First-principles data

## β-TeO3
r²SCAN results
remark: doubtful: two programs disagree under PBEsol
volume: 11.5 Å³/atom
expt.: volume = 11.27 Å³/atom (diffraction)

## Ca1 Hg1 O2 (R-3m)
r2SCANh results
theoretical band gap: 3.49 eV

## MgHg3O4 (P-43m)
GAM results
remark: doubtful: the cell is unstable against strain in DFT
longitudinal speed of sound in a polycrystal: 3.607 km/s
transverse speed of sound in a polycrystal: 1.556 km/s
elastic Debye temperature: 202.2 K

## rock-salt YN (Fm-3m), +1.2% shear strain between [001] and [110]
r²SCAN results
remark: without LO-TO splitting
highest zone-center phonon frequency: 201 cm-1

## fergusonite LuNbO4 (C2/c), +2.4% uniaxial strain along [100]
PBEsol results
volume: 11.8 Å³/atom

## ordered Sr1.75Ca0.25P (R3m)
HSE06+D3(BJ) results
theoretical band gap: 0.00 eV

## Cs1 Ga1 H4 (F-43m)
r2SCAN+D4 results
lowest optical phonon at the zone centre (negative if imaginary): 77.25 cm⁻¹
mean electronic relative permittivity: 2.527
long-wavelength refractive index (mean over directions): 1.590
birefringence (extraordinary less ordinary index): 0.000

## Nb1 P1 Si1 (P4/nmm), sheared by +4.5% between the [001] and [110] axes
OFR2 results
density of states within about 0.2 eV of the Fermi level: 0.192 states/eV per atom
energy relative to the unstrained cell: 4.945 meV/atom
shear stress: 3.015 GPa